Co$_{3}$Au$_{7}$ (space group C2/m); AM05; magnetization M 0.54 μB per atom
C$_{4}$H$_{6}$Se$_{2}$ (space group Fdd2); r²SCAN+D3(BJ); average volume per atom 13.5 Å^3/atom
Mn$_{2}$Pd$_{4}$InSn (space group R-3m), spin-unpolarized; PBEsol; average volume per atom 15.1 Å^3/atom
Cd$_{2}$TaN$_{3}$ (space group C2/m); AM05 (remark: doubtful: it includes the strain energy of another functional's geometry); E$_{form}$ -0.08 eV atom⁻¹
PdPtSi$_{2}$ (space group P4mm); HSE06; electronic DOS in a window of about ±0.2 eV centered on the Fermi energy 0.132 states/eV per atom
Ba$_{3}$BiO (space group Pm-3m), biaxially strained by -1% in the (111) plane; MN12-SX; electronic DOS in a window of about ±0.2 eV centered on the Fermi energy 0.518 states/eV per atom
MnGaAl3 (space group Imma); r2SCAN; electronic DOS in a window of about ±0.2 eV centered on the Fermi energy 0.356 states/eV per atom; near-E$_{F}$ spin polarization -10.70 %; max. atomic spin moment m$_{s}$ 1.852 μ_B
Sn$_{6}$SiO$_{8}$ (space group F-43m); SevenNet-0 (machine-learned potential); v$_{L}$ (polycrystal) 2.886 km s⁻¹; polycrystalline transverse sound velocity 1.591 km s⁻¹; Θ$_{D}$ (elastic) 198.2 K
Pb$_{3}$BeSSe$_{3}$ (space group Cm); MACE-MPA-0 (machine-learned potential); E$_{form}$ -0.50 eV atom⁻¹
Sn$_{6}$S$_{2}$PoTe$_{3}$ (space group C2/m), +2.25% [010] uniaxial strain; r2SCAN; calculated E$_{g}$ 0.00 eV
CoIn$_{2}$SiO$_{6}$ (space group R3); r2SCAN; max. atomic spin moment m$_{s}$ 2.682 μ_B
ordered CaZnGe$_{0.5}$Sn$_{0.5}$ (space group P-6m2); PBEsol; average volume per atom 22.3 Å^3/atom
Ga2Al4Sb5P (space group P3m1); r²SCAN+SOC; calculated smallest valence-to-conduction band gap at the same k-point 0.146 eV
CdB$_{2}$O$_{4}$ (space group Cccm); HSE06; calculated smallest valence-to-conduction band gap at the same k-point 4.912 eV; median optical transition energy 14.35 eV
Zn4SeSTe2 (space group Aem2); WC; average volume per atom 24.7 Å^3/atom
In2Ge2O7 (space group C2/m), at 9 GPa; r2SCAN; K$_{0}$ 166 GPa
Li$_{2}$WF$_{6}$ (space group P312); MACE-MPA-0 (machine-learned potential) (remark: doubtful: it relaxed to a cell whose proportions differ from the given one's by over 8%); Hill shear modulus 10.57 GPa; Young's modulus (Voigt–Reuss–Hill average) 28.24 GPa; elastic constant C$_{11}$ 67.76 GPa; elastic constant C$_{12}$ 27.59 GPa; elastic constant C$_{13}$ 14.46 GPa; elastic constant C$_{33}$ 32.90 GPa
Pt2NiAl3 (space group P-4m2), at 4 GPa; HSE06; electronic DOS in a window of about ±0.2 eV centered on the Fermi energy 0.342 states/eV per atom
Cd5Be3S7Te (space group Cm); HSE06; unit cell dimension a 13.85 angstrom; length of lattice vector b 7.814 angstrom; length of lattice vector c 6.408 angstrom; ρ 4.507 g/cm³; ⟨d$_{NN}$⟩ 2.273 angstrom; β (conventional cell) 90.58 degrees
MgSiO$_{3}$ post-perovskite (space group Cmcm); LAK; average volume per atom 8.2 Å^3/atom; vs lab value: MgSiO3 (Pbca): volume = 10.41 Å³/atom (diffraction)
BaBiSbO$_{6}$ (space group P312), lattice fixed to that of BaBiAsO$_{6}$; HSE06; m$_{e}$* 0.50 mₑ
RuNi$_{2}$Pt$_{2}$Pd (space group I4mm); HSE06 (remark: doubtful: it includes the strain energy of another functional's geometry); energy difference ΔE with respect to the I-4m2 ordered configuration 31.69 meV atom⁻¹
ordered Cd$_{0.4}$Hg$_{0.6}$S$_{0.4}$Te$_{0.6}$ (space group Cm); r2SCAN; E$_{form}$ -0.36 eV atom⁻¹
Co$_{2}$BiAsS$_{2}$ (space group P2$_{1}$), lattice fixed to that of Ir$_{2}$BiAsS$_{2}$; PBEsol (remark: doubtful: the gap is so narrow that the bands may be crossed or inverted); calculated E$_{g}$ 0.09 eV
MgBeMn2Te4 (space group R3m); HSE06 (remark: not the ground state); ρ 4.460 g/cm³; ⟨d$_{NN}$⟩ 2.652 angstrom; unit cell dimension a 4.386 angstrom; length of lattice vector c 43.83 angstrom; average Be-site bond length (4 nearest neighbors) 2.580 angstrom
ordered Mg$_{0.625}$Zn$_{0.375}$S (space group Pm); HSE06; calculated smallest valence-to-conduction band gap at the same k-point 3.956 eV
UMn2Ge2 (space group I4/mmm); PBEsol+SOC (remark: doubtful: the run may have ended in a false, metastable or unconverged electronic or spin state); magnitude of the largest atomic orbital magnetic moment 2.211 μ_B
CoNi (space group P4/nmm); HISS; electronic DOS in a window of about ±0.2 eV centered on the Fermi energy 0.314 states/eV per atom; near-E$_{F}$ spin polarization -44.48 %; max. atomic spin moment m$_{s}$ 2.010 μ_B; vs lab value: CoNi (Fm-3m): ordered moment = 1.8 μB (for Co, neutron diffraction)
KAuCdSe$_{2}$ (space group P2/c); mBEEF; E$_{form}$ -0.79 eV atom⁻¹
HfFeIr$_{2}$ (space group P4/mmm); PBEsol; magnetization M 0.46 μB per atom
FeCo$_{2}$Ni (space group I-4m2), under biaxial strain of +1.6% in the (001) plane, other dimensions fixed; r2SCAN; mean biaxial stress (tension positive) 6.077 GPa
IrPtSi2 (space group Pmc21); vdW-DF-C09; E$_{form}$ -0.72 eV atom⁻¹